Simulation summary

## CrMoN2 [P-3m1], -1.5% biaxial strain in the (11-20) plane
MACE-MPA-0 (machine-learned potential) results
energy difference ΔE with respect to the unstrained lattice: 9.553 meV/atom
average of the two in-plane principal stresses (tension taken as positive): -11.01 GPa

## C16 Zr₂Ni [I4/mcm, #140]
BLYP results
atomic volume: 19 Å³/atom
experiment: volume = 18.32 Å³/atom (diffraction)

## hexagonal VCrRh₂B₂ [P6̄2m, #189]
DFT (PBE) results
lattice constant a: 8.817 Å
lattice parameter c: 2.860 Å

## rhombohedral As₈Te₉ [R3̄m, #166]
PBE+D3(BJ) results
atomic volume: 26 Å³/atom

## tetragonal HgZnTe₂ [P4̄m2, #115]
PBE+D3 results
atomic volume: 32 Å³/atom

## rhombohedral Cd₂SeTe [R3m, #160]
PET-MAD-S 1.6 (machine-learned potential) results
E − E(P3m1): 0.43 meV/atom

## orthorhombic SmMnP [Cmcm, #63]
DFT (PBE) results
atomic volume: 19 Å³/atom

## tetragonal BaSe₃ [P4̄2₁m, #113], +1.5% [100] uniaxial strain
DFT (PBEsol) results
lattice parameter c: 4.122 Å
crystal density: 5.741 g/cm3
avg. NN distance rNN: 2.629 Å
minimum first-shell coordination distance d_min of Ba: 3.311 Å
distance from Ba to its farthest first-shell neighbor: 4.122 Å
mean strain normal to the load axis: -0.525 %
experiment: unstrained BaSe3 (BaS3 type, P-421m): density = 5.52 g/cm³ (X-ray powder diffraction); unstrained BaSe3 (P-421m): a = 7.287, c = 4.252 Å (single crystal, single-crystal X-ray diffraction)